DFT results

According to MACE-MPA-0 (machine-learned potential), cotunnite HfO2 in Pnma has a cell volume per atom of 10.1 Å3/atom. Experimentally, HfO2 (P21/c) has a volume of 11.53 Å³/atom (diffraction).
At the HSE06 hybrid DFT level, the (110) surface of tetragonal ordered Sr0.5Ca2.5Mg2 in P4/mmm (slab thickness = 11.1 Å) (remark: doubtful: it includes the strain energy of another functional's geometry) shows a surface formation energy of 0.53 J/m².
According to DFT (PBEsol), hexagonal Hf2CBi in P63/mmc has a formation energy of -0.67 eV per atom.
At the PET-MAD-S 1.6+D3(BJ) (machine-learned potential) level, monoclinic Al3GaSe2S2 in Cm shows a cell volume per atom of 24.2 Å3/atom.
At the rev-vdW-DF2 level, monoclinic LaY3Si4 in Cm shows a DOS near EF (about ±0.4 eV) of 0.608 states/eV per atom.
At the HSE06 hybrid DFT level, Sc5C in R-3m shows a calculated VBM–CBM gap of 0.00 eV.
At the optB88-vdW level, orthorhombic Sn2Si2CGe3 in Cmm2 (remark: doubtful: it includes the strain energy of another functional's geometry) shows a formation energy of 0.27 eV per atom.
At the HSE06 hybrid DFT level, the (110) surface of PdCu4Zn5 in P4/mmm (4.2 Å film) (remark: doubtful: it includes the strain energy of another functional's geometry) shows a surface formation energy of 1.13 J/m².
At the BEEF-vdW level, an atomically thin sheet of monoclinic PbSnS2 in P21/c (layer count 2) shows an ionization potential of 4.58 eV.
According to r2SCAN meta-GGA, neutral antisite gallium on the silicon sublattice in tetragonal PtGaSi in P4/nmm (simulation box of 24 atoms) has a DOS near EF (about ±0.4 eV) of 0.331 states/eV per atom.
According to HSE06 hybrid DFT, monoclinic Co3Ge4 in C2/m has a cell volume per atom of 13.6 Å3/atom.
According to r2SCAN meta-GGA, the (110) surface of Cd2SSe in I-42d (4.2 Å film) has an ionization potential of 6.10 eV.